LDA gives a neutral vacant antimony site in Ni2Zn2SbAs (P4mm) (24-atom cell, from the pure elements) (remark: doubtful: it includes the strain energy of another functional's geometry) a defect formation energy of 1.80 eV.
HSE06@PBE predicts that a (0 1 0) slab of InAl3As4 (Cm) (4.1 Å film) has a calculated E_g of 2.45 eV.
CHGNet 0.3.0 (machine-learned potential) gives Na2TiWO6 (R3) a volume per atom of 11.7 Å^3/atom.
PBE gives Ga3BP4 (P-43m) (remark: doubtful: it includes the strain energy of another functional's geometry) an energy of mixing ΔE_mix (reference states: BP and GaP, both in space group F-43m) of 140.3 meV/atom.
rev-vdW-DF2 predicts that a sheet of GeC (P-6m2) (1 layer) has an electron affinity χ of 2.96 eV.
r2SCAN predicts that a (111) film of HfIr3 (about 9 Å thick, with Ta for the outermost Hf) has a WF of 5.10 eV.
PBEsol gives a sheet of SnSi3H (with Cl for the outermost H) a mean nearest-neighbour distance of 2.299 Å, a geometric thickness (center to center of the outermost atoms) of 15.59 Å and a shortest interatomic distance between a substituted site and the remainder of the film of 2.063 Å.
LDA predicts that a neutral Li interstitial in Ba2SrTi3O9 (P4mm) (30-atom cell) has a calculated largest E_g near the Fermi energy of 1.930 eV and a calculated HOMO-LUMO gap of 0.000 eV.
PBE gives a neutral vacant silicon site (4-fold site) in Pt2Si3 (P63/mmc) (30-atom cell) an electronic DOS in a window of about ±0.4 eV centered on the Fermi energy of 0.310 states/eV per atom.
GFN1-xTB (tight binding) predicts that Sn3SiGe4 (P-43m) has a volume per atom of 26.7 Å^3/atom.
PBE gives TlInV2O6 (R3) (remark: doubtful: it includes the strain energy of another functional's geometry) a ΔE_f of -1.59 eV per atom.
In the lab, Si0.2Ge0.8 (hexagonal (lonsdaleite, 2H) random alloy, P63/mmc) shows a band gap of 0.57 eV (nanostructure, 4 K, photoluminescence). LDA predicts that a (1 0 0) slab of Ge4Si (C2/m) (17.2 Å film, hydrogen-capped) has a calculated direct band gap of 0.957 eV.
PBE predicts that a (1 1 0) slab of SnO2 (I-42d) (6.2 Å film) has a mean nearest-neighbour distance of 2.020 Å, a slab thickness between the outermost nuclei of 2.604 Å and a separation of the closest pair of atoms of 1.977 Å.
PBE gives a neutral gallium self-interstitial in GaAl4As4Sb (R3m) (40-atom cell, from the pure elements) (remark: doubtful: it includes the strain energy of another functional's geometry) a defect formation energy of 2.24 eV.
PBEsol predicts that a (1 0 0) slab of CeRuPO (P4/nmm) (6.0 Å film) has a mean nearest-neighbour distance of 2.254 Å, a slab thickness between the outermost nuclei of 4.037 Å and a separation of the closest pair of atoms of 2.219 Å.
LDA gives a sheet of HfTe2 (P-3m1) (1 layer) a WF of 4.99 eV.
revTPSS predicts that a (11-20) slab of BaSrF4 (R-3m) (8.6 Å film) has an ionization potential of 6.45 eV.
PBE+D3 predicts that the (100) surface of ε-Ag3Sn (Pmmn) (9.5 Å film) has an electronic DOS in a window of about ±0.2 eV centered on the Fermi energy of 0.269 states/eV per atom.
PW91 predicts that a (10-10) slab of wurtzite GaSb (14.9 Å film) (remark: doubtful: it includes the strain energy of another functional's geometry) has a surface energy per unit area of 0.38 J/m^2.
Experiment gives Ga0.75Al0.25As (alloy, F-43m) a band gap of 1.81 eV (film, 300 K, direct, reflectivity). HSE06@PBE predicts that AlGa3As4 (Cm) has a calculated E_g of 1.49 eV.
PBE predicts that a (10-10) slab of TiPdGe (P-62m) (3.8 Å film) has a WF of 4.54 eV.
PBEsol predicts that a (1 1 1) slab of fluorite-type AuAl2 (13.9 Å film) has a WF of 4.32 eV.
PBE+D3(BJ) predicts that Hf2S3Te (P3m1) (remark: doubtful) has an electronic DOS in a window of about ±0.4 eV centered on the Fermi energy of 0.180 states/eV per atom.
PBE gives a neutral P-on-Ga antisite (next to 3 As and 1 P) in Ga2Al3P3As2 (Cm) (30-atom cell) an average nearest-neighbor outward relaxation at the defect site of 0.054 Å and a greatest distance moved by any host atom of 0.123 Å.